First-principles data

With WC, we obtain for rock-salt AgCl (space group Fm-3m) (started as P21/m) a calculated band gap of 0.69 eV. Experiment gives it a band gap of 3.2 eV (rock-salt, 300 K, indirect).

With DFT (PBE), we obtain for a sheet of SnGeSb4Te8 an electron affinity (EA) of 4.24 eV.

Calculations on rock salt aluminum nitride (-4.5% equibiaxial strain in (110), other strain components zero) with CHGNet 0.3.0 (machine-learned potential) yield a min. optical phonon freq. at Γ (imag. as negative) of 299.9 cm⁻¹.

With MACE-MPA-0 (machine-learned potential), we obtain for cristobalite-type germania (space group P4_12_12, tetragonal) (+1.6% equibiaxial strain in (110), other strain components zero) an E(ε) − E(0) of 1.133 meV atom⁻¹ and an average in-plane stress (σxx + σyy)/2 (tensile > 0) of 0.710 GPa.

With PBE+D3(BJ), we obtain for ordered W0.25Mo0.75S2 (space group Pmm2, orthorhombic) (-1% (010) biaxial strain) a longest Mo bond length in the first coordination shell of 2.399 Å and a (010) out-of-plane strain of 0.347 %.

Calculations on C2 Si1 Ta1 (space group P6_3mc, hexagonal) (pressure: 6 GPa) with DFT (PBE) yield a volumetric change of -2.822 %.

With DFT (PBE), we obtain for stage-1 rubidium graphite (+1.2% [010] uniaxial strain) (remark: doubtful) a DOS near EF (about ±0.4 eV) of 0.189 states/eV per atom.

Calculations on ordered ZrAs1.25P0.75 (space group Pm, monoclinic) (+0.75% shear, axes [010] and [100]) with PET-OMAD-S (machine-learned potential) yield an E(ε) − E(0) of 0.369 meV atom⁻¹ and a shear stress τ of 0.865 GPa.

With SevenNet-0+D3(BJ) (machine-learned potential), we obtain for Cu7 In1 O4 (space group P2/m, monoclinic) (+1.5% [001] uniaxial strain) (remark: doubtful: it relaxed to a cell whose proportions differ from the given one's by over 8%) an E(ε) − E(0) of 0.569 meV atom⁻¹ and an axial stress under uniaxial loading (tensile positive) of 0.931 GPa.

Calculations on As1 Rb1 S1 Zn2 (space group I-4m2, tetragonal) with DFT (PBE) (remark: without LO-TO splitting) yield a highest-frequency Γ mode without LO–TO splitting of 319 cm⁻¹.

With DFT (PBE), we obtain for ZrTi3O8 (space group C222) (+1.2% shear strain between [100] and [010]) (remark: doubtful: the cells may differ in a second way, such as a distortion that only some of them made, so their differences needn't come from the stated change) an average nearest-neighbor distance of 1.937 Å.

Calculations on AlBN2 (space group P3m1) (-1.5% biaxial strain in the (0001) plane) with GW (G₀W₀@PBEsol) yield a calculated direct gap Eg,dir of 6.736 eV.

With PBE+D3(BJ), we obtain for Bi1 O3 Ti1 (space group R-3, rhombohedral) a unit cell dimension a of 5.401 Å, a c-axis lattice parameter of 16.08 Å, a crystal density of 7.476 g/cm3 and an average nearest-neighbor distance of 1.999 Å.

With DFT (PBE), we obtain for C1 Si3 Ta2 V3 (space group P6_3/mcm, hexagonal) a maximum local spin moment of 0.000 μ_B.

With DFT (PBEsol), we obtain for ordered Hf0.5Zr0.25Ti0.25N (space group R3m, rhombohedral) an enthalpy of formation of -1.94 eV per atom.

With DFT (LDA), we obtain for Mn1 Ni3 (space group Pm-3m, cubic) (+1.6% (110) biaxial strain) a V/N of 10.5 Å3/atom. Experiment gives unstrained Mn1 Ni3 (Pm-3m) a volume of 11.60 Å³/atom (diffraction).

With DFT (PBE), we obtain for Mo1 P4 Ta1 V2 (space group P-6m2, hexagonal) a unit cell dimension a of 3.216 Å, a c-axis lattice parameter of 25.60 Å, a crystal density of 7.279 g/cm3, an average nearest-neighbor distance of 2.427 Å, a minimum first-shell distance around Mo of 2.463 Å and a longest Mo bond length in the first coordination shell of 2.464 Å.

Calculations on spinel MgGa2O4 (space group Fd-3m) (+3% biaxial strain in the (001) plane) with revPBE yield a V/N of 11.5 Å3/atom.

Calculations on Al2 As3 Ga4 P3 (space group Cm, monoclinic) with GFN1-xTB (tight binding) yield a B0 of 61 GPa.

Calculations on Se1 Te1 W1 (space group Pnnm, orthorhombic) with rev-vdW-DF2 yield a V/N of 23.1 Å3/atom.

Calculations on 2H-germanium carbide (pressure: 4.5 GPa) with WC yield a calculated band gap of 2.33 eV.

With MACE-MPA-0 (machine-learned potential), we obtain for Co4NiSi10 (space group Immm) a VRH shear modulus G of 70.65 GPa, a VRH-averaged elastic modulus E of 188.8 GPa, a Poisson's ratio (Voigt–Reuss–Hill average) of 0.336, a polycrystalline longitudinal sound velocity of 7.654 km/s, a transverse sound velocity vt of the polycrystalline aggregate of 3.802 km/s and a Debye characteristic temperature from elastic data of 539.8 K.

With PBE+D3(BJ), we obtain for B1 barium selenide (pressure: 1 GPa) a calculated direct gap Eg,dir of 2.082 eV. Experimentally, BaSe (NaCl structure, Fm-3m) at ambient pressure has a smallest direct gap of 3.66 eV (2 K, at X).

Calculations on sodium lanthanum titanate (space group Pmm2, orthorhombic) (pressure: 5 GPa) with DFT (LDA) (remark: doubtful) yield an electron effective mass of 0.57 m_0.

Calculations on InCu (space group Pm-3m) with PET-OMat-S (machine-learned potential) yield a second-order elastic constant C11 of 53.92 GPa, a second-order elastic constant C12 of 74.48 GPa and a second-order elastic constant C44 of -0.52 GPa.

Calculations on Mg1 Pb2 S3 (space group Pmn2_1, orthorhombic) with DFT (LDA) yield a V/N of 23.5 Å3/atom.

Calculations on ordered Sn0.25Si0.75O2 (space group C2/m, monoclinic) with GLLB-SC yield an electron effective mass of 0.43 m_0.

With DFT (PBEsol), we obtain for Ba1 Cd2 S3 (space group Cmmm, orthorhombic) an enthalpy of formation of -0.91 eV per atom.

Calculations on a two-dimensional structure of ordered WSe1.5Te0.5 with HSE06@PBE (remark: doubtful) yield an IP of 5.32 eV.

With DFT (PBEsol), we obtain for As4 In8 N1 P3 (space group R3m, rhombohedral) a V/N of 25.3 Å3/atom.

With HSEsol, we obtain for ordered InTe0.25Se0.375S0.375 (space group P3m1, trigonal) a calculated direct gap Eg,dir of 0.833 eV.

With DFT (PBE), we obtain for Ge1 La1 O7 Si1 Y1 (space group P1, triclinic) (+3.6% (010) biaxial strain) an electron effective mass of 0.49 m_0.